Computed values

With HSE06, we obtain for defect chalcopyrite ZnGa2Se4 (space group I-4) a mean atomic volume of 24.5 Å3/atom.
With r2SCAN0, we obtain for double perovskite Ba2GdNbO6 (space group I4/m) a computed band-gap energy of 5.70 eV.
With r2SCAN+D4, we obtain for beta-NaBH4 (space group P4_2/nmc) a formation energy from the elements of -0.39 eV per atom. In the lab, NaBH4 (Fm-3m) shows a formation enthalpy of -188.6 kJ/mol (298 K).
With vdW-DF-cx, we obtain for SmAlO3 perovskite an effective isotropic shear modulus μ of 119 GPa, a polycrystalline Young's modulus E of 296 GPa, an isotropic Poisson's ratio of 0.244, a second-order elastic constant C11 of 301 GPa, a second-order elastic constant C12 of 103 GPa and a second-order elastic constant C13 of 116 GPa. As measured, it has a shear modulus of 123 GPa (perovskite, isotropic aggregate value).
With r2SCAN+D4, we obtain for hexagonal Ge3 Mo5 (space group P6_3/mcm) a site-resolved spin magnetic moment of Mo of 0.19 Bohr magnetons.
Calculations on cubic Fe5 O12 Tb3 (space group Ia-3d) with optB86b-vdW (remark: 4f levels left out) yield a computed band-gap energy of 0.58 eV.
With HSE06, we obtain for rock-salt AgBr (space group Fm-3m) a static dielectric constant of 16.1. As measured, it has a static permittivity of 13.1 (rock-salt, at 1 MHz).
With HSEsol, we obtain for rock-salt AgF (space group Fm-3m) (remark: without LO-TO splitting) a top zone-centre optical mode of 181 cm^-1. Measurements on it find a zone-centre TO phonon of 176 cm⁻¹ (low temperature).
Calculations on alpha-KHF2 (space group I4/mcm) with r2SCAN (remark: without LO-TO splitting) yield a top zone-centre optical mode of 1365 cm^-1. In the lab, it shows a highest zone-centre phonon of 1450 cm⁻¹ (infrared absorption between 90 and 293 K).
Calculations on hexagonal Laves phase ZrAl2 with LAK yield a formation energy from the elements of -0.64 eV per atom. Measurements on it find a formation enthalpy of -40.8 kcal/mol (298 K).
Calculations on titanite (CaTiSiO5) (space group C2/c) with vdW-DF3-opt2 yield a mean atomic volume of 11.5 Å3/atom. Measurements on CaTiSiO5 (C2/c) find a volume of 11.49 Å³/atom (diffraction).
Calculations on calcite-type FeBO3 (space group R-3c) with r2SCAN+rVV10 yield a site-resolved spin magnetic moment of Fe of 3.93 Bohr magnetons. Measurements on it find an ordered moment of 4.7 μB (for Fe, 77 K).
Calculations on cubic SrTiO3 with SCAN yield a unit cell dimension a of 3.897 angstrom. In the lab, it shows a = 3.9 Å (cubic).
With BLYP, we obtain for beta-HfB2O5 a unit cell dimension a of 4.465 angstrom, a b-axis length of 7.010 angstrom, a c-axis lattice parameter of 9.109 angstrom and a lattice angle β of 90.55 deg. Experimentally, it has a = 4.384, b = 6.905, c = 8.973 Å (X-ray diffraction, on the paper's own axes).
With PBE+D3, we obtain for rhombohedral Be2 O4 Si1 (space group R-3) a second-order elastic constant C33 of 382 GPa, a second-order elastic constant C44 of 85.5 GPa and a second-order elastic constant C66 of 89.8 GPa. Experimentally, Be2 O4 Si1 (R-3) has a C33 of 391 GPa (phenacite, single crystal, 298 K) and a C44 of 91.4 GPa (phenacite, single crystal, 298 K).
Calculations on AlB2-type CrB2 with PBE yield a formation energy from the elements of -0.35 eV per atom. In experiments on it, the formation enthalpy is -130 kJ/mol (298 K).